ScNiSi2 (Immm) | r²SCAN | calculated band-gap energy 0.00 eV
TiTaW14 (Cmmm) | r²SCAN | calculated band-gap energy 0.00 eV
Bi2Te3 (C2/m) | GW (G0W0 from r2SCAN) | calculated band-gap energy 0.55 eV [expt.: Bi2Te3 (rhombohedral, R-3m): band gap = 0.14 eV (ceramic, 300 K, FTIR optical absorption)]
Li7FeN4 (P21/m) | HSE | calculated band-gap energy 0.00 eV
CsRbTlSb (Imm2) | HSE | calculated band-gap energy 0.31 eV
Y3Pd2Zn (P-3m1) | r²SCAN | calculated band-gap energy 0.00 eV
Rb2Zn5As4 (Cmcm) | HSE | calculated band-gap energy 1.00 eV
C11H10N2O3S (P-1) | HSE | calculated band-gap energy 2.04 eV
BaSrCaMgSi2O8 (P3m1) | r²SCAN | calculated band-gap energy 5.74 eV
Fe2Ga (Pnma) | r²SCAN | calculated band-gap energy 0.00 eV
ScIrZn (P-62m) | r²SCAN | calculated band-gap energy 0.00 eV
Rb6IF12 (R-3) | r²SCAN | calculated band-gap energy 0.07 eV
LaZnSbS (R-3m) | HSE | calculated band-gap energy 0.34 eV
Tb5O4(SeO3)2Cl3 (C2/m) | HSE (remark: 4f levels left out) | calculated band-gap energy 5.39 eV
Na3MnF7 (Cm) | r2SCAN+U | calculated band-gap energy 1.96 eV
ZnV3O7 (Pnma) | HSE | calculated band-gap energy 3.35 eV
BaSr2Te3 (Immm) | HSE | calculated band-gap energy 2.37 eV
Na3SmBr6 (R-3) | GW (G0W0 from r2SCAN) (remark: 4f levels left out) | calculated band-gap energy 7.47 eV
AgCu2IrCl8 (P-1) | r2SCAN+U | calculated band-gap energy 0.00 eV
C11H17Br2InN4OS (P-1) | HSE | calculated band-gap energy 2.68 eV
Sr2ScGaO5 (Cmc21) | HSE | calculated band-gap energy 4.93 eV
Li4FePtO6 (C2) | r2SCAN+U | calculated band-gap energy 0.00 eV
antiperovskite Ca3BiN | HSE | calculated band-gap energy 1.05 eV
NdSb (Fm-3m) | HSE (remark: 4f levels left out) | calculated band-gap energy 0.00 eV